zinc-blende GaN (space group #216), (110) surface plane, 6.4 Å thin film
functional: r2SCAN
calculated smallest direct gap: 2.106 eV
observed: bulk GaN (cubic, F-43m): band gap = 3.3 eV

TiSiN$_2$O (space group #9), (010) surface plane, 5.8 Å thin film
functional: r2SCAN
calculated smallest direct gap: 2.322 eV

B3 TiC, (110) surface plane, 10.0 Å thin film
functional: r2SCAN
calculated smallest direct gap: 0.680 eV

MgGeO$_3$ (space group #12), (100) surface plane, 21.3 Å thin film
functional: WC
calculated smallest direct gap: 1.956 eV
observed: bulk MgGeO3 (Pbca): optical gap = 5.68 eV (polycrystal, 295 K, diffuse reflectance)

LiRbO (space group #194), (11$\bar{2}$0) surface plane, 6.8 Å thin film
functional: HSE06@PBE
calculated smallest direct gap: 2.254 eV

MgGeN$_2$ (space group #156)
functional: HSE06@PBE
calculated smallest direct gap: 1.471 eV
observed: MgGeN2 (Pna21): band gap = 4.28 eV (film, optical transmittance)

AlIn$_2$As$_3$ (space group #119), (100) surface plane, 8.4 Å thin film
functional: optB88-vdW
calculated smallest direct gap: 1.145 eV

WSSe (space group #160), nanosheet, layer count 4
functional: PBE+D3(BJ)
remark: doubtful: the gap is so narrow that the bands may be crossed or inverted
calculated smallest direct gap: 0.266 eV
observed: WSSe (alloy, P63/mmc): optical gap = 1.77 eV (1 layer, micro-photoluminescence peak)

InS (space group #194), nanosheet, thickness 1 layer
functional: LDA
calculated smallest direct gap: 1.799 eV
observed: bulk InS (Pnnm): smallest direct gap = 2.44 eV (single crystal, 300 K, optical measurements)

monoclinic HfO$_2$
functional: HSE06
calculated smallest direct gap: 5.665 eV
observed: smallest direct gap = 5.61 eV (monoclinic, powder, 300 K, diffuse reflectance)

AgLaOS (space group #129), (100) surface plane, 8.1 Å thin film
functional: PBEsol
calculated smallest direct gap: 1.208 eV

PbSnSeTe (space group R3m)
functional: HSEsol
calculated smallest direct gap: 0.258 eV

tetragonal GaAgS$_2$, (110) surface plane, 10.0 Å thin film
functional: r2SCAN
calculated smallest direct gap: 2.147 eV
observed: bulk GaAgS2 (I-42d): band gap = 2.64 eV (optical absorption edge)

orthorhombic TaLaO$_4$, (010) surface plane, 7.5 Å thin film
functional: PBE
calculated smallest direct gap: 3.256 eV

geikielite (MgTiO3) (space group R-3)
functional: PBE0
calculated smallest direct gap: 6.029 eV
observed: band gap = 3.7 eV (298 K)

Ca$_2$BaF$_6$ (space group #71), (010) surface plane, 11.7 Å thin film
functional: HSE06@PBE
calculated smallest direct gap: 7.326 eV

SnPb$_4$S$_2$Se$_3$ (space group #166)
functional: PBEsol
calculated smallest direct gap: 0.160 eV

SnGeSi (space group #156), (11$\bar{2}$0) surface plane, H-capped slab of thickness 8.3 Å
functional: r2SCAN+rVV10
calculated smallest direct gap: 1.332 eV

hexagonal-diamond Ge (space group #194), (11$\bar{2}$0) surface plane, H-capped slab of thickness 4.1 Å
functional: RPBE
calculated smallest direct gap: 3.244 eV

SnGeS2 (space group Cm), (010) surface, 5.9 Å film
functional: LDA
calculated smallest direct gap: 0.660 eV

Sn$_3$PbO$_4$ (space group #99), nanosheet, layer count 2
functional: HSE06@PBE
calculated smallest direct gap: 1.838 eV

wurtzite CdTe, (10$\bar{1}$0) surface plane, 4.0 Å thin film
functional: PBE0@PBE
calculated smallest direct gap: 3.155 eV
observed: CdTe (P63mc): band gap = 1.47 eV (film, UV-Vis absorption)

BiSbO$_4$ (space group #65), (010) surface plane, 11.2 Å thin film
functional: PBE
calculated smallest direct gap: 1.213 eV

rutile SnO$_2$
functional: PBE0@PBE
calculated smallest direct gap: 3.442 eV
observed: band gap = 3.5 eV (n-type electrode)